[DFT-HSE06] Ba3In2Bi4 in C2/m, (010) surface, 7.4 Å film (remark: doubtful: this k-mesh is coarse for a metal): electron affinity χ = 3.0 eV
[MACE-MPA-0 (machine-learned potential)] Sc4Ru3Co in I4/mmm, neutral H interstitial, 32-atom cell, from the pure elements: E_form = -0.8 eV
[CAM-B3LYP] ZrSnO3 in R-3, No. 148, neutral vacant O site, 40 atoms/cell (remark: doubtful): calculated widest gap in the density of states around E_F = 4.464 eV
[DFT-PBEsol] PdPt3Sr2Si4 in P-4m2, No. 115, neutral Pd antisite on the Si site (site 1 of 3), 30-atom cell, μ_i = μ_i(pure element): E_form = 1.0 eV
[PET-OMat-S (machine-learned potential)] ordered PbS0.5Se0.5 in Pm, No. 6, substitutional Br impurity at the S site (site 2 of 3), 1-in-6 replacement: ΔE_sub = -0.3 eV
[DFT-PBEsol] Si5C in Cmc2_1, No. 36, substitutional O impurity at the C site, 1-in-6 replacement: ΔE_sub = -3.3 eV
[DFT-HSE06] LaSb, thin (110)-oriented layer, ~15 Å thick, outermost La replaced by Lu: density of states within about 0.2 eV of the Fermi energy = 0.435 states/eV per atom
[DFT-HSE06] PtV2(001) slab in I4/mmm, No. 139, thickness t = 11.8 Å: calculated energy band gap = 0.0 eV
[DFT-HSE06] Al2Ga4AsSb5(100) slab in C2, No. 5, thickness t = 12.8 Å: mean distance to the closest neighbouring atom = 2.574 Å, geometric slab thickness excluding atomic radii = 11.26 Å, shortest interatomic distance d_min = 2.446 Å
[DFT-r2SCAN] CoAlF6 in R-3, (10-10) surface, 4.3 Å film (remark: doubtful: the cells may differ in a second way, such as a distortion that only some of them made, so their differences needn't come from the stated change): electron affinity χ = 8.6 eV
[HSE06+D3] ordered Hf0.5Zr0.5PtS4 in P2/m, No. 10: volume = 21 A^3/atom
[optB86b-vdW] Ti3AgCu4 in Pmm2, neutral Cu vacancy (next to 4 Ag, 6 Cu and 2 Ti), 32-atom cell, from the pure elements (remark: doubtful: it includes the strain energy of another functional's geometry): E_form = 1.0 eV
[PBEsol+D3] ordered Ba0.25Sr0.75Po in Pm-3m, No. 221: bulk modulus K = 37 GPa
[DFT-r2SCAN] paramontroseite VO2, substitutional Ru impurity at the vanadium site, 25% Ru-doped: lattice parameter a = 9.477 Å, cell length b = 2.840 Å, lattice parameter c = 4.824 Å, average nearest-neighbor distance at the 6-coordinate dopant site = 2.003 Å, lattice volume change on a per-atom basis = 2.545 %
[PET-OMat-S (machine-learned potential)] Ga2S2Te in I4_1md, No. 109, substitutional Pd impurity at the Ga site, 1-in-12 replacement: ΔE_sub = 2.4 eV
[HISS] MgLaRhSi2 in I-4m2, (100) surface, 4.1 Å film (remark: doubtful: it includes the strain energy of another functional's geometry): surface energy per unit area = 1.3 J m⁻²
[DFT-PBEsol] Ag4YMg8 in C2/m, No. 12: density of states within about 0.4 eV of the Fermi energy = 0.492 states/eV per atom
[PET-OMat-S (machine-learned potential)] TaTl2Cl6 in P-3m1, No. 164: ΔE_f = -1.4 eV/atom
[DFT-HSE06] CuCsF3(100) slab in I4/mcm, No. 140, thickness t = 9.7 Å: work function Φ = 5.9 eV
[DFT-PBEsol] Ta3Se4 in P63/m: elastic stiffness constant C33 = 193.3 GPa, elastic stiffness constant C44 = 72.23 GPa, ν_VRH = 0.258, isotropic aggregate V_P = 4.064 km s⁻¹, isotropic aggregate V_S = 2.322 km s⁻¹, Debye temperature (elastic) = 278.1 K
[DFT (LDA)] In3ZnAg3 in P6_3/mmc, No. 194: density of states within about 0.4 eV of the Fermi energy = 0.322 states/eV per atom
[mTASK] ordered LiSrAs0.75P0.25 in Pm, No. 6: hole eff. mass (directional harmonic avg.) = 0.477 m_e
[SevenNet-l3i5 (machine-learned potential)] Au5Hf(010) slab in Cmmm, No. 65, thickness t = 18.1 Å: surface energy per unit area = 0.8 J m⁻²
[HSE12s] Na2PdH6 in Fm-3m, (111) surface, 8.3 Å film: calculated E_g^dir = 4.459 eV
[DFT-r2SCAN] CrVO4-type InPO4 in Cmcm, No. 63: lattice parameter a = 5.334 Å, cell length b = 8.029 Å, lattice parameter c = 6.813 Å [measured: a = 5.321, b = 8.01, c = 6.795 Å (powder, X-ray diffraction, on the paper's own axes)]
[DFT-PBEsol] Pt5In in C2/m: calculated energy band gap = 0.0 eV
[DFT-HSE06] Ti4SiBi2, thin (101)-oriented layer, ~9 Å thick, indexed on the ordered crystal's axes: density of states within about 0.2 eV of the Fermi energy = 0.629 states/eV per atom
[r2SCAN0] MgZn3SeTe3 in R3m, neutral Se-on-Te antisite (site 3 of 3), 32-atom cell: calculated widest gap in the density of states around E_F = 3.058 eV, calculated highest occupied to lowest unoccupied eigenvalue gap = 3.058 eV
[PBEsol+DMFT] RbFeMo2O8 in P-3 (remark: not the ground state): long-time d-shell moment in the paramagnet (maximum over sites) = 4.632 μ_B, maximum equal-time d-shell moment = 4.669 μ_B
[DFT-PBEsol] Al6PAs5 in Cm, No. 8: lattice parameter a = 6.913 Å, cell length b = 11.98 Å, lattice parameter c = 6.913 Å
[PBEsol+D3] ordered Mg0.4Cd0.2Zn0.4Se in I-4m2, No. 119: calculated energy band gap = 1.5 eV
[DFT-PBEsol] Sn3NiRu2Sc3, thin (10-10)-oriented layer, thickness t ≈ 13 Å (ordered-cell indices), Lu substitution at the outermost Sc sites: mean distance to the closest neighbouring atom = 2.668 Å, thickness between the outermost atoms = 11.41 Å, nearest-neighbour separation between a substitutional atom and the host film = 2.680 Å